Computed values

BiO(IO$_{3}$) (bismuth oxyiodate) [#29] by HSE06 → calculated band gap E$_{g}$ 3.60 eV [observed: optical gap = 3.13 eV (orthorhombic, powder, indirect, Tauc plot, UV-vis diffuse reflectance)]
α-lithium gallate [#166] by GW (G0W0@r²SCAN) → calculated band gap E$_{g}$ 6.87 eV [observed: LiGaO2 (Pna21): band gap = 5.6 eV (powder, optical band gap)]
InZn$_{2}$LiTe$_{4}$ [#17] by HSE06 → calculated band gap E$_{g}$ 1.89 eV
V$_{10}$SrO$_{15}$ [#64] by r²SCAN+U → calculated band gap E$_{g}$ 0.84 eV
AuGa₂Te₅ [I4/m] by r2SCAN → calculated band gap E$_{g}$ 0.00 eV
Pb$_{2}$V$_{2}$O$_{7}$ (lead pyrovanadate) [#12] by G0W0 with spin-orbit coupling → calculated band gap E$_{g}$ 3.90 eV
Pb3Y4F18 [P-421c] by HSE06 → calculated band gap E$_{g}$ 6.61 eV
Pt3Au2Hg2Cd4 [Cmmm] by r2SCAN → calculated band gap E$_{g}$ 0.00 eV
Bi$_{2}$MnTeO$_{14}$Se$_{2}$ [#163] by r²SCAN+rVV10 → calculated band gap E$_{g}$ 2.33 eV
ThGdRb$_{2}$O$_{3}$N [#6] by HSE06 → calculated band gap E$_{g}$ 3.07 eV
NdAgCl4 [I41/a] by HSE06 (remark: 4f levels left out) → calculated band gap E$_{g}$ 4.72 eV
Hg3ZnS4 [I-42m] by r2SCAN → calculated band gap E$_{g}$ 0.36 eV
Li$_{2}$Cr$_{2}$O$_{7}$ (lithium dichromate) [#62] by HSE06 → calculated band gap E$_{g}$ 4.15 eV
Nb$_{8}$Al$_{7}$MnO$_{31}$F [#6] by HSE06 → calculated band gap E$_{g}$ 2.86 eV
WAsPSe$_{2}$ [#156] by G0W0 with spin-orbit coupling → calculated band gap E$_{g}$ 1.23 eV
ZnCdMg$_{6}$O$_{8}$ [#225] by HSE06 → calculated band gap E$_{g}$ 3.49 eV
Pr$_{3}$CsCTe$_{3}$ [#176] by HSE06 (remark: 4f levels left out) → calculated band gap E$_{g}$ 0.21 eV
CaAl2S4 [P-3m1] by HSE06 → calculated band gap E$_{g}$ 2.69 eV [observed: CaAl2S4 (Fddd): band gap = 4.63 eV (single crystal, 300 K, optical energy gap)]
MoTe [P63/m] by HSE06 → calculated band gap E$_{g}$ 0.33 eV
MoIn$_{31}$Se$_{40}$S$_{8}$ [#1] by r²SCAN+rVV10 → calculated band gap E$_{g}$ 0.29 eV
Mg$_{2}$NCl (magnesium nitride chloride) [#166] by HSE06 → calculated band gap E$_{g}$ 3.65 eV
Zn$_{3}$HgTe$_{4}$ [#121] by HSE06 → calculated band gap E$_{g}$ 1.62 eV
LaMgSiO4F [C2/c] by HSE06 → calculated band gap E$_{g}$ 7.26 eV
PtMgTe [#216] by HSE06 with spin-orbit coupling → calculated band gap E$_{g}$ 0.00 eV
GaNaSi$_{2}$O$_{6}$ [#88] by r2SCAN → calculated band gap E$_{g}$ 4.80 eV
Nb$_{2}$La$_{5}$O$_{12}$ [#12] by r2SCAN → calculated band gap E$_{g}$ 1.00 eV
CoNi23Ga12Sb12 [C2/m] by HSE06 → calculated band gap E$_{g}$ 0.00 eV
FeNi$_{7}$O$_{8}$ [#225] by r²SCANh → calculated band gap E$_{g}$ 1.76 eV
Mo$_{2}$HgCaO$_{8}$ [#82] by r2SCAN → calculated band gap E$_{g}$ 2.30 eV
LuBa$_{2}$Si$_{2}$O$_{2}$S$_{4}$F$_{3}$ [#123] by HSE06 → calculated band gap E$_{g}$ 4.01 eV
HfAgRbSeS$_{2}$ [#11] by DD-RSH-CAM with spin-orbit coupling → calculated band gap E$_{g}$ 1.70 eV
Zn$_{16}$Ge$_{15}$BiSb$_{31}$Te [#1] by HSEsol → calculated band gap E$_{g}$ 0.59 eV